First-principles data

* β-LiAl (Fd-3m): DFT-r2SCAN volume 16.0 Å^3/atom
* B11 ZrAg (P4/nmm), at 3 GPa: DFT-PBEsol volume 18.9 Å^3/atom [lab value: ZrAg (P4/nmm) at ambient pressure: volume = 19.85 Å³/atom (diffraction)]
* tetragonal LiCu2P2 (I4/mmm): DFT-PBE volume 14.7 Å^3/atom [lab value: volume = 14.43 Å³/atom (diffraction)]
* CaBe2P2 (P-3m1): DFT-PBEsol volume 15.6 Å^3/atom
* zincblende BeS: AM05 volume 14.3 Å^3/atom
* layered LiRhO2 (R-3m), +1.6% uniaxial strain along [11-20]: PW91 volume 9.8 Å^3/atom
* sphalerite (ZnS), at 10 GPa: Stillinger-Weber (force field) volume 18.4 Å^3/atom [lab value: ZnS (F-43m) at ambient pressure: volume = 20.51 Å³/atom (diffraction)]
* GaInN2 (P3m1): DFT-PBEsol volume 13.4 Å^3/atom
* hcp Mg: PBE+D3 volume 22.7 Å^3/atom [lab value: volume = 23.79 Å³/atom (diffraction)]
* α-Zr2N2S, +1% biaxial strain in the (0001) plane: DFT-PBEsol volume 14.4 Å^3/atom [lab value: unstrained Zr2N2S (P-3m1): volume = 14.43 Å³/atom (diffraction)]
* clausthalite (PbSe): DFT-PBE volume 30.1 Å^3/atom [lab value: volume = 28.71 Å³/atom (diffraction)]
* delafossite CuInO2: PET-OMAD-S (machine-learned potential) volume 13.7 Å^3/atom [lab value: volume = 13.60 Å³/atom (diffraction)]
* B2 CsBr: AM05 volume 40.0 Å^3/atom
* Mg2ZnO3 (I4/mmm): PBE+D3(BJ) volume 9.5 Å^3/atom
* zincblende GaP (F-43m), +0.5% biaxial strain in the (001) plane: PET-OMAD-S+D3(BJ) (machine-learned potential) volume 19.6 Å^3/atom [lab value: unstrained GaP (F-43m): volume = 20.24 Å³/atom (diffraction)]
* V (Im-3m): DFT-PBE volume 13.5 Å^3/atom [lab value: volume = 13.82 Å³/atom (diffraction)]